Calculated properties

## Mg2SSe4TeZn4 (P1)
DFT-PBEsol results
mean atomic volume: 23.9 A^3/atom

## Hf5Zn (P-62m)
PET-OMAD-S (machine-learned potential) results
mean atomic volume: 20.4 A^3/atom

## Ti4GaC2Se (P-6m2)
AM05 results
mean atomic volume: 13.2 A^3/atom

## Ni2Si2Ta (I4/mmm)
DFT-HSE06 results
mean atomic volume: 12.6 A^3/atom

## CaS4Sr3 (Pm-3m)
r2SCAN+D4+SOC results
mean atomic volume: 26.3 A^3/atom

## Pb2Y (Cmcm), (100) in-plane biaxial strain of +1.5%
vdW-DF3-opt2 results
mean atomic volume: 28.5 A^3/atom
observed: unstrained Pb2Y (Cmcm): volume 27.77 Å³/atom (diffraction)

## InAlN2 (P3m1), at 2.5 GPa
DFT-HSE06 results
mean atomic volume: 12.7 A^3/atom

## BaLa2Mn (R3m)
DFT (LDA) results
remark: doubtful: it relaxed to a cell whose proportions differ from the given one's by over 8%
mean atomic volume: 31.2 A^3/atom